With HSE06, we obtain for Sc_{Ti} in NbTi2Si2 [#127] (1 out of 12) (remark: doubtful: it includes the strain energy of another functional's geometry) an energy of substitution of 0.59 eV.

With N12-SX, we obtain for stannite Cu2CdSiTe4 [I-42m] a computed max. energy gap near E_F of 1.291 eV and a computed ε(lowest unoccupied) − ε(highest occupied) of 1.291 eV.

Calculations on GaPd2Sr2 [#15] with r²SCAN+SOC yield an average DOS within approximately ±0.2 eV of the Fermi level of 0.298 states/eV per atom.

Calculations on Ag_{Fe} (next to 4 B, 8 Co, 1 Fe and 2 Ni) in NiCo4Fe3B4 [#35] (1 out of 9) with r2SCAN yield an average DOS within approximately ±0.4 eV of the Fermi level of 0.575 states/eV per atom, a spin polarization near E_F of -56.25 %, a net spin magnetic moment per cell of 35.48 μ_B and a largest single-site spin moment (m_max) of 2.655 μ_B.

Calculations on I_{S} (site 1 of 5) in Sn3ZrS5Te3 [#156] (1 out of 15) with HSE06+D3(BJ) yield an average DOS within approximately ±0.4 eV of the Fermi level of 0.159 states/eV per atom.

Calculations on a neutral Sn-on-Ge antisite in a sheet of Ge2SnF8 (33-atom cell, from the pure elements) with SevenNet-l3i5 (machine-learned potential) yield a formation enthalpy of -0.66 eV.

With HSE06, we obtain for W_{In} in NaCl-type InP (1 out of 16) an average DOS within approximately ±0.4 eV of the Fermi level of 0.264 states/eV per atom.

With r2SCAN, we obtain for neutral Va_{Zr} in MoV4Zr [#216] (24-atom supercell, referenced to the pure elements) a formation enthalpy of 5.35 eV.

With LDA (VWN), we obtain for CrTiP [#189] an average DOS within approximately ±0.4 eV of the Fermi level of 0.613 states/eV per atom.

With MACE-MPA-0+D3(BJ) (machine-learned potential), we obtain for HfGeO4 [#141] a volume per atom of 11.7 Å³/atom. When HfGeO4 (I41/a) is measured, the volume is 10.34 Å³/atom (diffraction).

Calculations on a (110)-oriented film of AuPtFe2 (approx. thickness 8 Å, Ag instead of the outermost Au) with r2SCAN yield an average DOS within approximately ±0.2 eV of the Fermi level of 0.593 states/eV per atom, a spin polarization near E_F of -59.85 % and a largest single-site spin moment (m_max) of 3.243 μ_B.

Calculations on Zn2CuRu [#225] with N12 yield a computed energy gap of 0.00 eV.